DFT results

C10H9N3 [P-1], at 1.5 GPa by r2SCAN+D3(BJ) => V/N 8.8 Å³/atom; vs experiment: C10H9N3 (P-1) at ambient pressure: volume 10.40 Å³/atom (200 K, diffraction)
orthorhombic MnIrO₄ [No. 26] by MS-B86bl (remark: doubtful: differences from other cells or methods may come from unequal k-meshes, smearings or other settings) => spin polarisation near the Fermi level 43.59 %